DFT results

PBEsol+D3(BJ) run on Ga5AlN6 [No. 156] finished: mean electron mass = 0.19 m_e
SevenNet-l3i5+D3(BJ) (machine-learned potential) run on CuAlF4 [No. 65] (remark: without LO-TO splitting) finished: top optical phonon = 625 cm-1
PET-OMat-S (machine-learned potential) run on thallium bismuth disulfide (TlBiS2) [No. 166] finished: volume = 27.7 Å³/atom; vs experiment: volume 26.59 Å³/atom (295 K, diffraction)
PBE run on LaInS3 [P3m1] finished: energy of formation = -1.22 eV/atom